Measurements on In2O3 (Ia-3) find a bulk modulus of 178.9 GPa (cubic). With AM05, we obtain for bixbyite In2O3 (Ia-3) a compression modulus of 156 GPa.
With BLYP, we obtain for monoclinic Na7Co2O6 (C2/c) (remark: in its own antiferromagnetic order) a net magnetic moment μ of 0.00 μB/atom.
With B3LYP, we obtain for orthorhombic CaSi2B2O8 (Pnma) a theoretical smallest valence-to-conduction band separation at the same k-point of 7.86 eV.
When SnS2 (P-3m1) is measured, the cohesive energy is 3.49 eV per atom (heats of formation). With AFQMC, we obtain for 2H-SnS2 (P-3m1) (on the r2SCAN+rVV10 structure) a cohesive energy per atom of 3.65 eV/atom.
Experimentally, NdIr2 (Fd-3m) has a formation enthalpy of -203 kJ/mol (give or take 0.016, by direct synthesis calorimetry). With revTPSS, we obtain for cubic NdIr2 (Fd-3m) a formation enthalpy of -0.64 eV/atom.
As measured, Fe2B (I4/mcm) has an ordered moment of 1.9 μB (tetragonal CuAl2-type, for Fe). With LAK, we obtain for tetragonal Fe2B (I4/mcm) a Fe spin moment of 2.75 Bohr magnetons.
Calculations on BeTe (F-43m) with vdW-DF-cx yield a mean atomic volume of 22.4 Å3/atom.
With r2SCAN+D3, we obtain for PbAlO(BO3) (Pnma) a single-crystal elastic constant C33 of 161 GPa, a single-crystal elastic constant C44 of 97.1 GPa and a single-crystal elastic constant C66 of 63.3 GPa.
Calculations on cubic Tl2Cd2(SO4)3 with DFT (r2SCAN) yield a cohesive energy per atom of 4.05 eV/atom.
Calculations on α-NiS with hybrid DFT (HSE06) (remark: in its own antiferromagnetic order) yield a net magnetic moment μ of 0.00 μB/atom.
As measured, Be3Mn4Si3O12S (P-43n) has a = 8.294 Å (helvine). Calculations on Be3Mn4Si3O12S (P-43n) with HSEsol yield a lattice parameter a of 8.221 Å.
Experiment gives K2O (Fm-3m) a = 6.449 Å (antifluorite). Calculations on antifluorite K2O with DFT (r2SCAN) yield a lattice parameter a of 6.360 Å.
Experiment gives Li2IrO3 (C2/m) a = 5.17, b = 8.937, c = 5.123 Å (powder XRD, on the paper's own axes). Calculations on α-Li2IrO3 with optB86b-vdW yield a lattice parameter a of 5.046 Å, a lattice constant b of 8.943 Å, a cell length c of 5.113 Å and a lattice angle β of 109.00 °.
Measurements on PbCu2O2 (C2/c) find a volume of 15.08 Å³/atom (diffraction). With BEEF-vdW, we obtain for PbCu2O2 (C2/c) a mean atomic volume of 16.3 Å3/atom.
As measured, CsCaCl3 (Pm-3m) has a = 5.399 Å (cubic perovskite, 260 K, neutron powder diffraction). Calculations on cubic perovskite CsCaCl3 (Pm-3m) with revPBE+D3 yield a lattice parameter a of 5.431 Å.
Experimentally, B4C (R-3m) has a static permittivity of 10 (rhombohedral). With DFT (LDA), we obtain for rhombohedral B4C (R-3m) a static dielectric constant of 9.1.
In the lab, KMgF3 (Pm-3m) shows a refractive index of 1.404 (powder, at 589 nm, grain immersion). Calculations on perovskite KMgF3 (structure relaxed at the r²SCAN level) with r2SCAN with independent particles and G0W0's gap, at 589 nm yield an index of refraction (n) of 1.37 and a birefringence of 0.000.
Experiment gives CePO4 (P21/c) a bulk modulus of 121 GPa (polycrystal). With B3LYP, we obtain for monazite-type CePO4 a compression modulus of 109 GPa.
When MgAl2O4 (Fd-3m) is measured, the highest zone-centre phonon is 768 cm⁻¹ (cubic spinel, single crystal, confocal Raman). With DFT (LDA), we obtain for MgAl2O4 spinel (Fd-3m) (remark: without LO-TO splitting) a highest optical phonon frequency at Γ of 761 cm-1.
Calculations on tetragonal MnNi (P4/mmm) with DFT (r2SCAN) yield a formation enthalpy of -0.29 eV/atom.
In experiments on CsLu7Se11 (Cmce), a = 15.849, b = 13.858, c = 19.509 Å (293 K, diffraction, on the paper's own axes). Calculations on orthorhombic CsLu7Se11 (Cmce) with LAK yield a lattice parameter a of 16.111 Å, a lattice constant b of 14.050 Å and a cell length c of 19.754 Å.
Experiment gives CsMnBr3 (P63/mmc) a C33 of 39.3 GPa (single crystal, 298 K, ultrasonic phase comparison) and a C44 of 2.9 GPa (single crystal, 298 K, ultrasonic phase comparison). With B3LYP, we obtain for hexagonal CsMnBr3 (P63/mmc) (remark: from a calculation that gave no moduli) a single-crystal elastic constant C11 of 17.0 GPa, a single-crystal elastic constant C12 of 6.4 GPa, a single-crystal elastic constant C13 of 3.3 GPa, a single-crystal elastic constant C33 of 32.6 GPa, a single-crystal elastic constant C44 of -0.2 GPa and a single-crystal elastic constant C66 of 5.3 GPa.
Experimentally, AlSb (F-43m) has a volume of 28.86 Å³/atom (diffraction). Calculations on zinc-blende AlSb (structure from r2SCAN with the rVV10 vdW correction) with AFQMC (remark: in a supercell of 8 atoms, carried to the infinite crystal by the RPA) yield a mean atomic volume of 28.9 Å3/atom.
Experiment gives CrAs (Pnma) a volume of 15.57 Å³/atom (diffraction). With rVV10, we obtain for MnP-type CrAs a mean atomic volume of 16.0 Å3/atom.
Measurements on Pb5S2I6 (C2/m) find a volume of 35.26 Å³/atom (diffraction). Calculations on Pb5S2I6 (C2/m) with BLYP (remark: it relaxed far from the starting structure) yield a mean atomic volume of 46.3 Å3/atom.
Calculations on rutile-type RuO2 with DFT (r2SCAN) yield a Ru spin moment of 0.76 Bohr magnetons.
Calculations on xenotime YPO4 (I41/amd) with revPBE+D3 yield a formation enthalpy of -3.00 eV/atom.
In experiments on NaFeO2 (R-3m), the saturation moment per atom is 1.25 μB (in a saturating field, pulsed-field magnetization to 25 T). With revPBE, we obtain for orthorhombic NaFeO2 (Pna21) (remark: in its own antiferromagnetic order) a net magnetic moment μ of 0.00 μB/atom.
With hybrid DFT (HSE06), we obtain for monoclinic Zn2MoO4(TeO3) (P21) a formation enthalpy of -1.57 eV/atom.
With revTPSS, we obtain for rock-salt InTe a νTO(Γ) of 88.1 cm-1.
Experiment gives Mg3Al2Si3O12 (Ia-3d) a shear modulus of 89.6 GPa (pyrope), a Poisson's ratio of 0.274 (295 K, Voigt-Reuss-Hill average of measured elastic constants), a C11 of 296.2 GPa (pyrope, garnet, single crystal, 298 K) and a C12 of 111.1 GPa (pyrope, garnet, single crystal, 298 K). With revTPSS, we obtain for pyrope (Mg3Al2Si3O12) a rigidity modulus μ of the isotropic aggregate of 88.9 GPa, a polycrystalline Young's modulus E of 226 GPa, an aggregate Poisson's ratio of 0.273, a single-crystal elastic constant C11 of 286 GPa, a single-crystal elastic constant C12 of 107 GPa and a single-crystal elastic constant C13 of 107 GPa.
Experimentally, NbC (Fm-3m) has a zone-centre TO phonon of 17 THz (zone-centre optical mode, TO and LO not distinguished). With SCAN, we obtain for rock-salt NbC (Fm-3m) a νTO(Γ) of 520 cm-1.